Calculated properties

[HISS] corundum-type Mg4Ta2O9 [P-3c1], on the r2SCAN structure: calculated least direct gap = 6.85 eV
[r²SCAN] ZrO2 [P42/nmc], on the r2SCAN+rVV10 structure (remark: of the electrons alone, at long wavelengths): refractive index = 2.26, birefringence = 0.123; vs experiment: ZrO2 (baddeleyite, P21/c): size of the birefringence 0.07 (greatest minus least index); ZrO2 (tetragonal, P42/nmc): refractive index 2.05 (film, visible region, approximate)
[vdW-DF-cx] antifluorite Mg2Ge: longitudinal speed of sound = 5.97 km/s, transverse speed of sound = 3.79 km/s, Debye temperature = 445 K; vs experiment: Debye temperature 363 K (300 K)
[HSE06] rock salt VO [Fm-3m]: calculated band gap = 3.23 eV
[r²SCAN+rVV10] full-Heusler Co2FeGa: cohesive energy = 4.75 eV per atom
[RPBE] Ba3ThSe7 [Imm2]: volume = 33.7 Å³/atom
[PBE0] scheelite-type PbWO4 (remark: of the electrons alone, at long wavelengths): refractive index = 2.06, birefringence = 0.0513; vs experiment: refractive index 2.269 (stolzite, at 589 nm), size of the birefringence 0.08 (stolzite, at 589 nm)
[LDA] dolomite CaMg(CO3)2: static dielectric constant = 7.7; vs experiment: static permittivity 6.8 (dolomite, at GHz frequency)
[revPBE] Ti2Ga [P63/mmc]: formation energy = -0.39 eV/atom; vs experiment: formation enthalpy -117 kJ/mol (powder, 298 K, direct synthesis calorimetry)
[LDA] Tl3AsSe3 [R3m]: bulk modulus = 30 GPa
[B3LYP] orthorhombic Ca2Ge, on the r2SCAN structure: calculated band gap = 1.25 eV
[optB88-vdW] monoclinic Sm2O3: lattice constant a = 14.289 Å, lattice constant b = 3.623 Å, lattice constant c = 8.889 Å, cell angle β = 99.95 degrees; vs experiment: a = 14.16, b = 3.621, c = 8.84 Å (powder X-ray diffraction, on the paper's own axes)